DFT results

With HSE06, we obtain for LiSrF3 (R-3c) a theoretical least direct gap of 9.70 eV, a density of 4.32 g/cm³ and an energy above competing phases of 59 meV/atom.
Calculations on CsCrBr₄ (C2/c) with PBE yield a formation energy of -1.14 eV per atom.
With r2SCAN, we obtain for Sc₂MnFeSi₂ (Pmc2₁) an energy above competing phases of 0 meV/atom and a states at Fermi level of 0.53 per eV per atom.
Calculations on Na₂Pt₉Tl₈ (P6/mmm) with r2SCAN yield a net magnetic moment of 0.00 μB per atom.
Calculations on Tl4CdCl6 (Im-3m) with HSEsol yield a theoretical least direct gap of 3.75 eV, a density of 5.22 g/cm³ and an energy above competing phases of 43 meV/atom.
Calculations on KNaTiO₃ (C2/c) with HSE06 yield a volume of 14.4 Å³ per atom.
Calculations on CsInSnCl₆ (P2₁) with HSEsol yield a volume of 31.0 Å³ per atom.
With PBE, we obtain for Ti₄CdZn (P4/mmm) a density of 5.89 g/cm³, an energy above competing phases of 4 meV/atom, a cohesive energy of 3.94 eV/atom and a states at Fermi level of 1.02 per eV per atom.
With r2SCAN+rVV10, we obtain for Ag3SbTe3 (R-3) a net magnetic moment of 0.00 μB per atom.
With PBE, we obtain for Rb₂LiCuBr₄ (Fddd) a formation energy of -1.33 eV per atom.
With r2SCAN, we obtain for inverse spinel Mn2FeO4 (Imma) a net magnetic moment of 0.00 μB per atom. In experiments on Mn2FeO4 (spinel), the saturation moment per atom is 0.221 μB.
Calculations on La₄O₄Se₃ (Amm2) with PBE yield a shear modulus of 30 GPa and a Young's modulus of 80 GPa.
With r2SCAN, we obtain for KMnO₄ (C2/c) (nonmagnetic calculation) a volume of 15.5 Å³ per atom. Measurements on KMnO4 (Pnma) find a volume of 16.20 Å³/atom (diffraction).
Calculations on Rb3BP2 (C2/c) with r2SCAN+rVV10 yield a formation energy of -0.48 eV per atom.
Calculations on Sr₃Cu₂Fe₂O₅Se₂ (I4/mmm) with r2SCAN yield a formation energy of -1.93 eV per atom.
With r2SCAN, we obtain for FeNi₄P (Pmn2₁) a density of 8.24 g/cm³, an energy above competing phases of 130 meV/atom, a cohesive energy of 4.64 eV/atom and a states at Fermi level of 0.66 per eV per atom.